Simulation summary

| Formula | Space group | Case | Method | Remark | Result | lab value |
|---|---|---|---|---|---|---|
| rhombohedral Co$_3$NiSi$_4$ | R3 | (11-20)-plane biaxial strain: +2% | GFN1-xTB (tight binding) | - | energy difference ΔE with respect to the unstrained lattice 6.171 meV/atom; mean in-plane stress σ$_∥$ (positive = tensile) 3.975 GPa | - |
| Sn2Ge3SiN8 | Cm | - | PBEsol | doubtful | E$_{form}$ -0.13 eV atom⁻¹ | - |
| CuPt-ordered Ga$_2$PAs | - | - | PBE | - | cell volume per atom 22.2 Å^3/atom | - |
| hexagonal Pd$_2$In | P6$_3$/mmc | P = 6 GPa | WC | - | computed energy gap 0.00 eV | - |
| rhombohedral Sc$_3$AlN$_4$ | R-3m | - | PBEsol | - | cell volume per atom 10.4 Å^3/atom | - |
| rhombohedral CoNi$_3$ | R-3m | (0001)-plane biaxial strain: +1.5% | r2SCAN | - | density of states N(E) averaged over approximately E$_F$ ± 0.2 eV 1.112 states/eV per atom; mean Fermi velocity ⟨v$_F$⟩ 3.294 10⁵ m/s; spin polarisation in the vicinity of the Fermi level -75.09 %; maximum local spin moment 1.910 μ_B | unstrained CoNi3 (Fm-3m): ordered moment = 1.9 μB (for Co, neutron diffraction) |
| hexagonal Ni2In | P63/mmc | at 4 GPa | PBE | - | relative volume change -2.675 % | - |
| orthorhombic TiNbAl$_6$ | Cmmm | - | PET-MAD-S 1.6 (machine-learned potential) | - | softest optical mode frequency at q = 0 (negative if unstable) 148.5 cm⁻¹ | - |
| orthorhombic PtRu$_3$Ge$_2$Si$_2$ | Amm2 | - | PBE | - | cell volume per atom 14.4 Å^3/atom | - |
| YNi2B2C | I4/mmm | at 9 GPa | PBE | - | computed energy gap 0.00 eV | YNi2B2C (I4/mmm) at ambient pressure: band gap = 0 eV (a metal, no gap) |
| trigonal SiGe | P3m1 | P = 1 GPa | Tersoff (force field) | - | cell volume per atom 21.0 Å^3/atom | - |
| trigonal Ga$_2$Al$_3$BN$_6$ | P3m1 | - | MACE-MPA-0 (machine-learned potential) | - | E$_{form}$ -0.91 eV atom⁻¹ | - |
| normal spinel Zn$_2$SnO$_4$ | - | - | HSE06@PBE | - | computed smallest valence-to-conduction band gap at the same k-point 2.178 eV | - |
| Bi$_4$SeS$_5$ | - | nanosheet | PBE | - | mean nearest-neighbour (NN) spacing 2.631 Å; thickness t measured between outermost atomic centres 6.753 Å; lattice constant a 3.971 Å; unit-cell parameter b 14.83 Å; average distance from the Bi site to its first coordination shell 2.993 Å | - |
| trigonal BeZnS$_2$ | P3m1 | - | PBEsol | doubtful | electron effective mass m* 0.24 mₑ | - |
| h-MgO | P63/mmc | -0.8% biaxial strain in the (11-20) plane | GW (G0W0 from PBE) | - | computed smallest valence-to-conduction band gap at the same k-point 5.540 eV | unstrained MgO (Fm-3m): band gap = 7.7 eV (direct, optical) |
| zincochromite (ZnCr$_2$O$_4$) | - | (001)-plane biaxial strain: -2.4% | rigid-ion Morse (force field) | not the ground state | softest optical mode frequency at q = 0 (negative if unstable) 151.0 cm⁻¹ | - |
| orthorhombic Bi$_2$WO$_6$ | Cmce | +2% [001] uniaxial strain | HSE06@PBE | - | computed smallest valence-to-conduction band gap at the same k-point 2.030 eV | - |
| rhombohedral GaZnInO$_4$ | R3m | P = 7.5 GPa | PBE+D3(BJ) | - | computed smallest valence-to-conduction band gap at the same k-point 1.406 eV | GaZnInO4 (R-3m) at ambient pressure: band gap = 3.5 eV (single crystal) |
| tetragonal InGeSbTe$_4$ | I-4m2 | - | PET-OMAD-S (machine-learned potential) | - | E$_{form}$ -0.06 eV atom⁻¹ | - |
| rhombohedral HgGeSbBi | R3m | - | LDA | - | density of states N(E) averaged over approximately E$_F$ ± 0.2 eV 0.402 states/eV per atom; mean Fermi velocity ⟨v$_F$⟩ 4.780 10⁵ m/s | - |
| CdI2 | - | sheet | r²SCAN+D3(BJ) | - | computed energy gap 2.93 eV | - |
| Ge2ScGaSe5 | P3m1 | - | LDA | doubtful: it includes the strain energy of another functional's geometry | E$_{form}$ -0.67 eV atom⁻¹ | - |
| TaNbO4 | Pmmm | +2.4% uniaxial strain along [010] | LAK | - | density of states N(E) averaged over approximately E$_F$ ± 0.4 eV 0.332 states/eV per atom | - |